Simulation summary

Ba4Au2SbP in P2/m, using the Ba4Au2AsP cell parameters; DFT-r2SCAN; bulk modulus 31 GPa
Sr5CaHg4 in P4/mmm; PET-OMat-S (machine-learned potential); bulk modulus 22 GPa
UPt5Al2 in I4/mmm; MACE-MPA-0 (machine-learned potential); bulk modulus 193 GPa
HfW3N2 in P4mm; DFT-HSE06; bulk modulus 328 GPa
AlS2 in P-1; BEEF-vdW; bulk modulus 16 GPa
VMoCr2C2 in Pm; DFT-r2SCAN; bulk modulus 284 GPa
L12 Cu3Au in Pm-3m; DFT-r2SCAN; bulk modulus 161 GPa; vs experiment: bulk modulus 152 GPa
Hf3Ti3GeSi2 in P-62m; DFT-PBEsol; bulk modulus 151 GPa
SiGe in P-6m2; WC; bulk modulus 79 GPa
ZrMoS4 in C2/m; rev-vdW-DF2; bulk modulus 45 GPa
Pd8Ge in I4/mmm; GFN1-xTB (tight binding) (remark: doubtful: it relaxed to a cell whose proportions differ from the given one's by over 8%); bulk modulus 137 GPa
FeC4N6 in P42/mnm; DFT-PBEsol; bulk modulus 72 GPa
Sc2FeVO6 in R3; MACE-MPA-0 (machine-learned potential); bulk modulus 165 GPa
CaMg in Pm-3m; SevenNet-0 (machine-learned potential); bulk modulus 23 GPa
TaNb2Si3Ge3 in C2; SevenNet-l3i5 (machine-learned potential); bulk modulus 148 GPa
CaCoIn2 in Cmcm; SevenNet-l3i5 (machine-learned potential); bulk modulus 55 GPa